First-principles data

Task: estimate the DFT-LDA result for ordered Ge0.5Si2.5N4 (Pm, monoclinic).
Answer: theoretical largest spacing between adjacent energy levels near the Fermi level 4.043 eV and theoretical highest occupied to lowest unoccupied eigenvalue gap 4.043 eV

Task: estimate the GGA-PBEsol result for AlVC2 (P63mc, hexagonal).
Answer: bulk modulus B0 165 GPa

Q: What does GGA-PBE give for SiO2 (Pna21, orthorhombic)?
A: The average volume per atom is 15 A^3/atom.
In experiments on SiO2 (P3221), the volume is 12.55 Å³/atom (diffraction).

Task: estimate the GGA-PBE result for a NaSb(001) slab (P21/c, monoclinic) (t_film = 16.7 Å).
Answer: ionization energy 3.4 eV